Simulation summary

Compound & Space group & System & observed & Functional & Remark & Result \\
\hline
GdZn3O4 & P-3m1 & - & - & DFT-r2SCAN & - & atomic volume 13.1 Å³/atom \\
AuRe3Se4 & P-1 & (012) surface & - & r²SCAN+rVV10 & - & specific surface energy 0.55 J m⁻² \\
YPd4Ga3 & P63/mmc & - & - & DFT-r2SCAN & - & atomic volume 16.5 Å³/atom \\
V11Co3 & P6/mmm & - & - & DFT-r2SCAN & the magnetic order is undecided & highest magnetic moment on any atom 0.48 Bohr magnetons; magnetization 0.08 T; abs(P(E$_{F}$)) 3 % \\
Sr3Cu2Tc3O10 & P-1 & - & - & r²SCAN+U & - & E$_{f}$ -2.12 eV per atom \\
Bi$_{2}$Ir$_{3}$Ta$_{3}$ & Cm, no. 8 & - & - & r²SCAN+rVV10 & - & ρ$_{calc}$ 15.64 g/cm^3; ΔE vs. competing phases 47 meV per atom; E$_{coh}$ per atom 7.05 eV per atom; density of states at the Fermi level 0.58 per eV per atom \\
BiCu$_{2}$InTe$_{4}$ & Pm, no. 6 & - & - & r²SCAN+rVV10 & - & E$_{f}$ -0.22 eV per atom \\
Fe$_{3}$HfNbRh & P6$_{3}$mc, no. 186 & - & - & DFT-r2SCAN & - & atomic volume 14.6 Å³/atom \\
HfO$_{4}$Pd & Pca2$_{1}$, no. 29 & - & - & DFT-r2SCAN & - & ρ$_{calc}$ 8.55 g/cm^3; ΔE vs. competing phases 36 meV per atom; E$_{coh}$ per atom 5.73 eV per atom \\
ArSe2 & P21 & - & - & r²SCAN+rVV10 & - & E$_{f}$ -0.03 eV per atom \\
B3O3N & Cm & - & - & diffusion Monte Carlo on cohesion (with LDA's fixed nodes) & - & cohesive energy E$_{coh}$ from diffusion quantum Monte Carlo 6.68 eV per atom \\
NiTe$_{5}$Zn$_{3}$ & P2$_{1}$, no. 4 & - & - & r²SCAN+rVV10 & the magnetic order is undecided & magnetic moment 0.00 μB per atom \\
O$_{6}$TcTi$_{2}$ & P$\bar{4}$2$_{1}$m, no. 113 & - & - & r²SCAN+U & - & magnetic moment 0.00 μB per atom \\
(221) In$_{3}$Ni$_{2}$Rh surface & Cmmm, no. 65 & no spin & - & DFT-r2SCAN & - & specific surface energy 1.32 J m⁻² \\
Ga$_{4}$Mo$_{2}$Zr & I4/mmm, no. 139 & no spin & - & DFT-r2SCAN & - & computed band gap E$_{g}$ 0.00 eV \\
MnNb$_{2}$S$_{6}$Ta & P1, no. 1 & - & - & r²SCAN+rVV10 & - & E$_{f}$ -1.22 eV per atom \\
Be15SiB2C6 & Pmmn & - & - & DFT-r2SCAN & - & E$_{f}$ -0.19 eV per atom \\
GeSb$_{2}$Se$_{6}$ & C2/m, no. 12 & - & - & r²SCAN+rVV10 & - & E$_{f}$ -0.17 eV per atom \\
C$_{4}$CoLiN$_{4}$S$_{4}$ & P2/m, no. 10 & - & - & r²SCAN+rVV10 & - & magnetic moment 0.00 μB per atom \\
(10$\bar{1}$7) Mn$_{3}$O$_{6}$W surface & R3, no. 146 & - & - & r²SCAN+U & - & specific surface energy 0.93 J m⁻² \\
O$_{5}$Ru$_{2}$Y & Pnma, no. 62 & - & - & DFT-r2SCAN & - & ρ$_{calc}$ 7.06 g/cm^3; E$_{coh}$ per atom 5.84 eV per atom; density of states at the Fermi level 0.314 per eV per atom \\
O$_{5}$Sn$_{2}$Sr & Cmcm, no. 63 & - & - & DFT-r2SCAN & - & atomic volume 13.7 Å³/atom \\
BFeGa & Pmmm, no. 47 & - & - & DFT-r2SCAN & - & atomic volume 11.3 Å³/atom \\
orthorhombic FeLaO$_{3}$ & Pnma, no. 62 & - & saturation moment per atom 0.0088 μB (orthorhombic perovskite, single crystal, in a saturating field, weak ferromagnetic moment of canted antiferromagnet) & DFT-r2SCAN & - & magnetic moment 0.00 μB per atom \\
GeLa & P2$_{1}$/c, no. 14 & no spin & GeLa (Pnma): band gap 0 eV (a metal, no gap) & DFT-r2SCAN & - & computed band gap E$_{g}$ 0.00 eV \\
2H-MoSe$_{2}$ & - & - & - & r²SCAN+rVV10 & - & exfoliation energy per unit area 23.1 meV Å⁻²; IP of the freestanding monolayer 5.59 eV; isolated-layer net areal moment density m/A 0 μB per nm²; computed smallest direct bandgap minus fundamental bandgap of an isolated layer 0.00 eV; computed ΔE$_{g}$ (free-standing 1L − bulk) 0.58 eV \\
HfNa$_{2}$S$_{3}$ & C2/c, no. 15 & - & - & r²SCANh & - & width of the electrochemical stability window vs. Na 2.10 V \\
Y5ScFe12Os6B12 & R-3m & - & - & DFT-r2SCAN & - & magnetic moment 0.00 μB per atom \\
NaCuNi3O8 & P63/mmc & - & - & r²SCAN+U & - & magnetic moment 0.00 μB per atom \\
AsRu$_{2}$ & Pnma, no. 62 & - & - & r²SCAN+rVV10 & - & magnetic moment 0.00 μB per atom \\
MgSc$_{5}$Si & Cm, no. 8 & - & - & DFT-r2SCAN & - & computed band gap E$_{g}$ 0.00 eV \\
AlNi$_{6}$Si & P4/mmm, no. 123 & - & - & DFT-r2SCAN & - & highest magnetic moment on any atom 0.26 Bohr magnetons; magnetization 0.17 T; abs(P(E$_{F}$)) 72 %; ferromagnetic stabilization energy relative to the lowest competing magnetic order 11 meV per magnetic atom \\